Calculated properties

NbRuIrCo (space group Pmmm), at 1.5 GPa; DFT-HSE06 (remark: without LO-TO splitting); top optical phonon: 231 cm-1
tetragonal cadmium gallium selenide (CdGa2Se4) (space group P-42m), on the lattice of ZnGa2Se4; DFT-PBEsol (remark: without LO-TO splitting); top optical phonon: 271 cm-1; vs lab value: unstrained CdGa2Se4 (I-4): highest zone-centre phonon = 257 cm⁻¹ (single crystal, room-temperature Raman)
Cu4Ni2Sn3Sb3 (space group R32); PET-OMat-S (machine-learned potential) (remark: without LO-TO splitting); top optical phonon: 234 cm-1
In4BiSb3 (space group I4mm), at 0.5 GPa; DFT-PBEsol (remark: doubtful: it relaxed to a cell whose proportions differ from the given one's by over 8%; without LO-TO splitting); top optical phonon: 142 cm-1
TaPt2 (space group Cmcm), +1.5% uniaxial strain along [100]; DFT-PBEsol (remark: without LO-TO splitting); top optical phonon: 172 cm-1
tetragonal NaO4Rb2Tc (space group I-4); DFT-r2SCAN (remark: without LO-TO splitting); top optical phonon: 805 cm-1
tetragonal GeHgIn2Sr (space group I4mm); DFT-r2SCAN (remark: without LO-TO splitting); top optical phonon: 185 cm-1
chalcopyrite CuAlSe2 (space group I-42d), +2% biaxial strain in the (100) plane, other dimensions held; DFT-PBEsol (remark: without LO-TO splitting); top optical phonon: 344 cm-1
AgCuAl (space group P-3m1); EAM (force field) (remark: without LO-TO splitting); top optical phonon: 263 cm-1
rhombohedral AlO6Sb2Sc (space group R3m); DFT-PBEsol (remark: without LO-TO splitting); top optical phonon: 745 cm-1
trigonal OSc6 (space group P-31m), at 0.5 GPa; MACE-MPA-0 (machine-learned potential) (remark: without LO-TO splitting); top optical phonon: 379 cm-1
trigonal Cu3P2Y (space group P-3m1); PET-OMAD-S (machine-learned potential) (remark: without LO-TO splitting); top optical phonon: 296 cm-1